First-principles data

According to DFT (PBEsol), AlGaNP in P3m1, #156 ((0001) biaxial strain, ε = -1%) has a lowest optical phonon frequency at Γ (imaginary shown as negative) of 118.8 cm^-1.

At the rev-vdW-DF2 level, hexagonal WC in P6̄m2, #187 shows a density of states within about 0.2 eV of the Fermi energy of 0.141 states/eV per atom.

At the r2SCAN+rVV10 level, SnMoW₂S₈ in P6̄m2, #187 (remark: doubtful: so small a gap may close between the k-points) shows a calculated energy band gap of 0.08 eV.

At the DFT (PBEsol) level, Cu₃Ni₂ in C2/m, #12 (-1% strain applied along the [100] axis) (remark: doubtful: the average over energy may be far from the value at the Fermi level itself, and can even change the other way) shows a density of states within about 0.2 eV of the Fermi energy of 0.813 states/eV per atom.

At the PBE+D3 level, ordered Ga₀.₂₅Al₀.₇₅N in Cm, #8 shows a calculated energy band gap of 3.58 eV. Experiment gives Ga0.25Al0.75N (alloy, wurtzite, P63mc) a band gap of 5.25 eV (film, 300 K, deep-UV photoluminescence).

According to PW91, VTiO₄ in Cmmm, #65 (+1% strain applied along the [001] axis) has a net magnetic moment μ of 0.17 μB per atom.

According to PET-OMAD-S+D3(BJ) (machine-learned potential), InGa3Al2N6 in Cm (+1% uniaxial strain along [010]) has a ΔE vs. the undeformed cell of 0.882 meV per atom and a uniaxial stress (tension positive) of 2.469 GPa.

According to PBEsol+D3(BJ), LiNa₂Se₃ in Cmcm, #63 (fixed Na₂LiS₃ cell) has a density of states within about 0.4 eV of the Fermi energy of 0.257 states/eV per atom.

At the DFT (PBE) level, L12 CuAu₃ ((001) biaxial strain, ε = +0.5%) shows a volume of 16.6 A^3/atom. Experimentally, unstrained CuAu3 (Pm-3m) has a volume of 15.58 Å³/atom (diffraction).

According to DFT (r2SCAN), Hf₂Ge₂PI in P4mm, #99 has a formation energy of -0.60 eV atom⁻¹.

At the DFT (r2SCAN) level, WV₇CN₅ in Amm2, #38 (fixed Nb₇WCN₅ cell) (remark: doubtful) shows a net magnetic moment μ of 0.06 μB per atom.

According to rev-vdW-DF2, PbBr₂ in Cmce, #64 ((001) biaxial strain, ε = +0.5%) has a unit-cell edge length a of 4.482 angstrom, a b of 7.559 angstrom, a c of 12.87 angstrom, a theoretical density of 5.591 g/cm³, a mean nearest-neighbour distance of 3.053 angstrom and a d_min(Br–first shell) of 3.053 angstrom. In experiments on unstrained PbBr2 (orthorhombic, Pnma), the density is 6.69 g/cm³ (298 K).

According to DFT (PBEsol), Hg₂CdTe₃ in Imm2, #44 ((010) biaxial strain, ε = -2%) has a ΔE vs. the undeformed cell of 5.894 meV per atom and a mean in-plane stress σ_∥ (positive = tensile) of -1.342 GPa.

According to DFT (PBEsol), AlSn₅Li₆ in P3m1, #156 (remark: doubtful: it includes the strain energy of another functional's geometry) has a formation energy of -0.27 eV atom⁻¹.

According to DFT (PBE), antifluorite ReK₂Cl₆ (remark: not the ground state) has a formation energy of -1.30 eV atom⁻¹. Experimentally, it has a formation enthalpy of -1333 kJ/mol, or -1.535 eV/atom (solution thermochemistry).

According to MACE-MPA-0 (machine-learned potential), δ-WN (-1.5% strain applied along the [112̄0] axis) has a ΔE vs. the undeformed cell of 4.021 meV per atom and a uniaxial stress (tension positive) of -8.935 GPa.

According to DFT (PBEsol), CsCl-type TlCl has a mean high-frequency relative permittivity of 5.873, a directionally averaged long-wavelength refractive index of 2.423 and a refractive index difference n_e − n_o of 0.000. As measured, it has an electronic permittivity of 5.1 (square of refractive index) and a refractive index of 2.2 (at 750 nm).

According to DFT (PBEsol), WC-type TaC has a volume of 11.3 A^3/atom. Experimentally, TaC (Fm-3m) has a volume of 11.04 Å³/atom (diffraction).

According to SevenNet-l3i5 (machine-learned potential), Hf₂LaNaO₆ in I4̄2m, #121 (+1% strain applied along the [001] axis) has a volume of 13.6 A^3/atom.

According to HSE06@PBE, SnHfO₄ in Pmn2₁, #31 has a calculated energy band gap of 3.75 eV.

According to PET-MAD-S 1.6 (machine-learned potential), Ta2CuAl in Pmmm (remark: without LO-TO splitting) has a highest Γ-point phonon frequency of 349 cm^-1.

At the GFN1-xTB (tight binding) level, zinc-blende CuCl ((110) biaxial strain, ε = -0.75%) shows a ΔE vs. the undeformed cell of 0.510 meV per atom and a mean in-plane stress σ_∥ (positive = tensile) of -0.523 GPa.

At the WC level, TiGe in F4̄3m, #216 shows a calculated E_g^dir of 0.216 eV.

At the PBE+D3(BJ) level, tetradymite-type Sb2SeTe2 in R-3m (+2.25% shear strain between [11-20] and [0001]) (remark: without LO-TO splitting) shows a highest Γ-point phonon frequency of 180 cm^-1. Experiment gives unstrained Sb2SeTe2 (rhombohedral tetradymite-type, R-3m) a highest zone-centre phonon of 168 cm⁻¹ (300 K, polarised micro-Raman).

According to DFT-LDA, Pb₃SnSe₃Te in Pm, #6 has a formation energy of -0.42 eV atom⁻¹.

According to DFT (PBEsol), hcp Li in P63/mmc has a volume of 19.8 A^3/atom. Measurements on it find a volume of 21.34 Å³/atom (78 K, diffraction).

At the DFT (r2SCAN) level, AlIn₅N₆ in P4̄m2, #115 ((001) biaxial strain, ε = +0.75%) shows a calculated energy band gap of 0.32 eV.

At the DFT (r2SCAN) level, ordered Cd₀.₅Hg₀.₅Se in P4̄m2, #115 shows a volume of 29.3 A^3/atom.

According to SevenNet-0+D3(BJ) (machine-learned potential), TiZrS₂Se₂ in P3m1, #156 (remark: without LO-TO splitting) has a highest Γ-point phonon frequency of 338 cm^-1.

According to r2SCAN+rVV10, AgO2 in Cmcm has a volume of 11.5 A^3/atom.

According to DFT (PBEsol), sudburyite (PdSb) has a mean nearest-neighbour distance of 2.739 angstrom, a unit-cell edge length a of 4.084 angstrom, a c of 5.576 angstrom and a mean Sb-site bond distance (CN = 6) of 2.739 angstrom. Experimentally, PdSb (P63/mmc) has a = 4.078, c = 5.592 Å (B8_1 (NiAs type)).

At the DFT (r2SCAN) level, Al₄CdMgO₈ in F4̄3m, #216 shows a polycrystalline Poisson's ratio ν (Hill average) of 0.311, a longitudinal wave velocity of the polycrystalline aggregate of 8.489 km/s, an isotropic aggregate V_S of 4.445 km/s and a Debye temperature Θ_D from the average sound velocity of 686.9 K.